Calculated properties

[TASK] Cd3Zn2Te5 [I-4m2]: theoretical bandgap = 2.1 eV [lab value: Zn0.40Cd0.60Te (alloy, F-43m): band gap 1.84 eV (film, 4.5 K, exciton photoluminescence plus binding energy)]
[GW (G0W0@r²SCAN)] KMgBi [P4/nmm], at 8 GPa: theoretical bandgap = 2.2 eV [lab value: KMgBi (P4/nmm) at ambient pressure: band gap 0.02 eV (single crystal, 5.2 K, scanning tunnelling spectroscopy)]
[GW (G0W0@r²SCAN)] cubic TiFeTe [#216]: theoretical bandgap = 1.2 eV
[hybrid DFT (HSE06)] Cs2SrH4 [I4/mmm], on the lattice of Cs2CaH4: theoretical bandgap = 3.8 eV
[HISS+SOC] cubic HfTaV4 [#216]: theoretical bandgap = 0.0 eV
[hybrid DFT (HSE06)] CsK2TlCl4 [P2/m]: theoretical bandgap = 5.1 eV
[DFT (PBEsol)] monoclinic Ba2SrWO6 [#12]: theoretical bandgap = 2.8 eV
[PBEsol+SOC] MgMnNi4Au2N2 [I4/mmm], -3% biaxial strain in the (100) plane (remark: not the ground state): theoretical bandgap = 0.0 eV
[hybrid DFT (HSE06)] rhombohedral Ca2Ni3As [#166], fixed Ca2Rh3As cell: theoretical bandgap = 0.0 eV
[LAK] cubic Mn3Ir [#221]: theoretical bandgap = 0.0 eV [lab value: band gap 0 eV (L12 (AuCu3 type), metallic, no gap)]
[hybrid DFT (HSE06)] cubic Ni3AgN [#221]: theoretical bandgap = 0.0 eV
[HSE12s] orthorhombic Cu2GeSe3, +0.5% equibiaxial strain in (010) (remark: doubtful): theoretical bandgap = 0.3 eV [lab value: unstrained Cu2GeSe3 (Imm2): band gap 0.8 eV]
[SCAN+rVV10] hexagonal CrRh2 [#194], +2% equibiaxial strain in (11-20): theoretical bandgap = 0.0 eV
[DD-PBE0] tetragonal Sr3Sc2Cu2O5Te2 [#139]: theoretical bandgap = 2.9 eV
[AM05] hexagonal BiTeF [#186], +2% equibiaxial strain in (0001): theoretical bandgap = 1.1 eV
[HISS] LaSc5Al4 [P4/mmm]: theoretical bandgap = 0.0 eV